{"formula": "CrGeWO6", "sg": "P42nm", "xc": "r²SCAN+U", "energy above hull [meV/atom]": 0.0, "density [g/cm³]": 7.33}
{"formula": "BiSc2SbO8", "sg": "Cmmm", "xc": "r²SCAN shifted to the HSE06 gap", "calculated onset above band gap [eV]": 0.67, "onset of direct absorption at 10 per μm [eV]": 3.67, "direct absorption at 589 nm [per μm]": 0.00, "efficiency of an ideal solar cell 0.5 μm thick by direct absorption [%]": 5.8}
{"formula": "Rb3NiF7", "sg": "P4/mbm", "xc": "r²SCAN+U", "volume [Å³ per atom]": 17, "experimental value": "volume = 16.95 Å³/atom (diffraction)"}
{"formula": "ScMg2Zr2", "sg": "I4/mmm", "xc": "r2SCAN meta-GGA", "electrons per atom (filled shells, Sc 3d)": 1.8, "band centre from the Fermi level (filled shells, Sc 3d) [eV]": -0.94, "electrons per atom (filled shells, Zr 4d)": 3.4, "band centre from the Fermi level (filled shells, Zr 4d) [eV]": -1.10}